Task: estimate the HSE06 result for the point defect v$_{In}$[0] (next to 4 As) in trigonal AsGaInP (P3m1) (32-atom cell).
Answer: theoretical widest gap near the Fermi level 0.489 eV and theoretical gap between filled and empty levels 0.000 eV

Task: estimate the r2SCAN result for the point defect P$_{C}$ in CNb$_{2}$Sn MAX phase (P6$_{3}$/mmc) (1 in 8).
Answer: substitution energy 0.65 eV

Task: estimate the r2SCAN+rVV10 result for a 2D sheet of monoclinic NbS$_{2}$Se$_{2}$W (Cm) (1 layer).
Answer: work function 5.81 eV

Q: What does LDA give for fcc Ag(110) (17.6 Å film)?
A: The work function is 4.60 eV.
In the lab, it shows a work function of 4.5 eV (single crystal, (110) face).

Q: What does HSE06@PBE give for a 2D sheet of GeSb$_{2}$Se$_{2}$Te$_{2}$?
A: The theoretical widest gap near the Fermi level is 1.014 eV and the theoretical gap between filled and empty levels is 1.014 eV.

Q: What does PBE give for a neutral Ge vacancy in Cs2TiGe3O9 (P63/m) (30-atom cell)?
A: The mean outward shift of the defect site's first shell of neighbours is 0.280 Å and the largest shift of a host atom is 0.744 Å.

Q: What does PBEsol give for a neutral Zn vacancy in Mg3ZnO4 (R-3m) (32-atom cell)?
A: The mean outward shift of the defect site's first shell of neighbours is 0.078 Å and the largest shift of a host atom is 0.097 Å.

Task: estimate the PBE result for the (001) surface of Pt (Fm-3m) (5.9 Å film).
Answer: density of states within about 0.2 eV of the Fermi level 1.771 states/eV per atom

Q: What does r2SCAN give for a neutral P interstitial in CsMn2P2 (I4/mmm) (25-atom cell, from the pure elements) (remark: doubtful: it includes the strain energy of another functional's geometry)?
A: The formation energy is 2.48 eV.

Q: What does PBEsol give for trigonal CCdSiTe(11-20) (P3m1) (7.7 Å film)?
A: The surface energy is 0.37 J/m².

Task: estimate the PBEsol result for Sc substituting for Ti in HfTiO4 (Pmc21) (1 in 4).
Answer: substitution energy 1.68 eV

Q: What does vdW-DF-cx give for rhombohedral Bi$_{2}$MnTe$_{4}$ (R-3m)?
A: The volume is 31.7 Å³ per atom.
When it is measured, the volume is 31.69 Å³/atom (diffraction).